First-principles data

| crystal | symmetry | case | theory | remark | result | experiment |
|---|---|---|---|---|---|---|
| grossite (CaAl4O7) | - | - | GGA-PBEsol | - | volume per atom 12 A^3/atom | volume 12.32 Å³/atom (diffraction) |
| ZnS2 | Pa-3 | - | AM05 | - | a-axis lattice constant 5.901 Å | a = 5.954 Å (pyrite, synthesized under high pressure) |
| cubic IrSb3 | #204 | - | LDA | - | volume per atom 24 A^3/atom | volume 24.76 Å³/atom (diffraction) |
| double perovskite Cs2NaFeCl6 | - | - | HSE | - | highest Γ-point phonon frequency including LO-TO splitting 292 cm-1 | - |
| inverse Heusler Fe2CoSi | F-43m | - | RPBE | - | net magnetization 1.3 μB per atom | saturation moment per atom 1.248 μB (inverse Heusler Xa (Hg2CuTi type)) |
| alpha-CoI2 | #164 | - | r²SCAN | - | cohesive energy per atom 2.66 eV per atom | cohesive energy 2.52 eV per atom (heats of formation) |
| monoclinic Pb7O4(BO3)Br3 | #15 | - | rev-vdW-DF2 | - | heat of formation -1.4 eV per atom | - |
| MnGeAs2 | I-42d | - | r2SCAN+D4 | - | volume per atom 23 A^3/atom | - |
| hexagonal EuAuSb | #194 | - | HSE06+D3 | - | a-axis lattice constant 4.647 Å; c 8.132 Å | a = 4.671 Å (X-ray diffraction) |
| BaNiF4 | Cmc21 | - | r2SCAN+U | - | spin moment per Ni atom 1.73 μ_B | ordered moment 2 μB (for Ni, approximate, moments along b) |
| cubic Co3O4 | #227 | - | rev-vdW-DF2 | - | bulk elastic modulus 215 GPa | bulk modulus 190 GPa |
| Heusler Ni2VSn | #225 | - | r2SCAN+rVV10 | - | cohesive energy per atom 4.71 eV per atom | - |
| Ruddlesden–Popper Sr3Ti2O7 | I4/mmm | - | revPBE | - | heat of formation -2.9 eV per atom | - |
| trirutile NiTa2O6 | - | - | AM05 | in its own antiferromagnetic order | net magnetization 0.0 μB per atom | - |
| spinel Ag2WO4 | - | - | vdW-DF-cx | - | heat of formation -1.2 eV per atom | Ag2WO4 (phase not stated): formation enthalpy -221.2 kcal/mol (298 K) |
| CsCl-type NH4Cl | #215 | - | optB88-vdW | - | computed electronic band gap 5.1 eV | - |
| orthorhombic BaBr2 | Pnma | on the r2SCAN+rVV10 structure | evGW0 | - | computed smallest direct gap 7.08 eV | - |
| PrRu4P12 | Im-3 | - | GGA-PBE | - | a-axis lattice constant 8.105 Å | a = 8.042 Å (filled skutterudite) |
| Ir2S3 | Pbcn | - | RPBE | - | a-axis lattice constant 8.582 Å; length of lattice vector b 6.092 Å; c 6.227 Å | - |
| CoSb2O6 | P42/mnm | - | r2SCAN+D3 | in its own antiferromagnetic order | net magnetization 0.0 μB per atom | - |
| monoclinic FeTe2O5Br | #14 | - | PBE0 | - | TD 236 K | - |
| cubic RuO2 | #205 | - | r²SCAN | - | C33 451 GPa; C44 175 GPa; C66 175 GPa | C44 144 GPa (cubic Pa-3, Brillouin scattering) |
| Cs2AgBiCl6 double perovskite | #225 | - | rev-vdW-DF2 | - | a-axis lattice constant 10.771 Å | a = 10.777 Å (double perovskite) |
| chalcopyrite CuAlS2 | - | - | vdW-DF-cx | - | volume per atom 18 A^3/atom | volume 18.38 Å³/atom (diffraction) |